Compound; Symmetry; Case; measured; Functional; Remark; Result
BiUTe; P4/nmm, No. 129; -; -; PBEsol+SOC; -; "DOS near E_F (about ±0.4 eV) 1.847 states/eV per atom; highest spin magnetic moment among all atomic sites 2.073 μB; largest orbital moment magnitude on any atom 3.193 μB"
MoW₆Nb; P4/mmm, No. 123; neutral Mo_W center (site 3 of 3), cell size N_atoms = 32; -; DFT-PBEsol; -; DOS near E_F (about ±0.4 eV) 0.441 states/eV per atom
In₂CaGe₂; P3̄m1, No. 164; Na_Ca center, 1 out of 6; -; TM; -; DOS near E_F (about ±0.4 eV) 0.165 states/eV per atom
Sn7Ge2Si5; Imm2; Ga substituting for Sn (site 6 of 7), 1 in 14; -; DFT-HSE06; -; DOS near E_F (about ±0.4 eV) 0.103 states/eV per atom
rock-salt CrN; Fm-3m; -; ordered moment = 2.4 μB (for Cr, in the orthorhombic phase below the Néel point, by neutron diffraction); DFT-PBEsol; not the ground state; "DOS near E_F (about ±0.4 eV) 1.032 states/eV per atom; DOS spin polarization near E_F 46.65 %; highest spin magnetic moment among all atomic sites 1.683 μB"
FeTiO₄; I4̄m2, No. 119; Co_Fe center, 1 out of 5; -; DFT-r2SCAN; -; "DOS near E_F (about ±0.4 eV) 0.150 states/eV per atom; DOS spin polarization near E_F 66.23 %; total magnetization of the cell 15 μB; highest spin magnetic moment among all atomic sites 3.211 μB"
IrFeO₄; I4₁md, No. 109; -; -; DFT-PBEsol; -; "DOS near E_F (about ±0.4 eV) 0.529 states/eV per atom; highest spin magnetic moment among all atomic sites 1.064 μB"
Al₂Nb₇HfC₆; P3m1, No. 156; -; -; LDA+SOC; -; DOS near E_F (about ±0.4 eV) 0.256 states/eV per atom